Simulation summary

When a Co$_{2}$ZrY(110) slab [No. 123] (6.8 Å slab) is calculated with PET-OMat-S (machine-learned potential), the specific surface energy is 1.30 J m⁻². We ran LDA on PtCuSb [No. 64] and found that its DOS within ~0.4 eV of E$_{F}$ is 0.378 states/eV per atom. We ran r²SCAN+rVV10+SOC on the (11-20) surface of CaAuAs [P-6m2] (10.8 Å film) and found that its work function is 3.89 eV. We ran DSH on substitutional vanadium on the Ag site in delafossite silver aluminium oxide [No. 166] (sublattice concentration 1/7) and found that its computed electronic gap between occupied and empty levels is 1.211 eV, its net spin magnetic moment per cell is 4 μB and its largest local magnetic moment (spin contribution) is 2.885 μB. We ran MACE-MPA-0 (machine-learned potential) on substitutional Sn on the Al site in AlCoY$_{2}$ [No. 123] (sublattice concentration 1/8) and found that its substitutional energy is -0.39 eV. When Sr4SnSiO8 [F222] is calculated with PBEsol+D3(BJ) (remark: doubtful: it includes the strain energy of another functional's geometry), the E$_{form}$ is -2.76 eV per atom. When substitutional Au on the Ag site in SnAg$_{3}$ [No. 221] (sublattice concentration 1/24) is calculated with vdW-DF-C09 (remark: doubtful), the DOS within ~0.4 eV of E$_{F}$ is 0.283 states/eV per atom. When substitutional Se on the S site in stannous sulfide [No. 11] (sublattice concentration 1/16) is calculated with r²SCAN+rVV10, the unit-cell edge length a is 4.268 Å, the length of lattice vector b is 4.024 Å, the unit cell dimension c is 5.985 Å, the mean dopant-site bond length (CN = 3) is 2.795 Å and the per-atom volume change ΔV/V$_{0}$ is 0.735 %. When NaYTl2Cl6 [R-3] is calculated with r²SCAN, the computed band-gap energy is 4.63 eV. When a neutral Br vacancy in a sheet of PtSe2Br2 (20-atom cell) is calculated with HISS (remark: doubtful), the valence band maximum below the vacuum level is 6.97 eV. Experimentally, KNaC2 (Pnma) has a = 7.397, b = 5.422, c = 7.737 Å (295 K, powder XRD, on the paper's own axes). When KNaC2 [Pnma] is calculated with r²SCAN, the unit-cell edge length a is 7.356 Å, the length of lattice vector b is 5.471 Å and the unit cell dimension c is 7.598 Å. When a CuNiYLa(010) slab [No. 38] (7.5 Å slab) is calculated with GGA-PBEsol, the DOS within ~0.2 eV of E$_{F}$ is 0.782 states/eV per atom.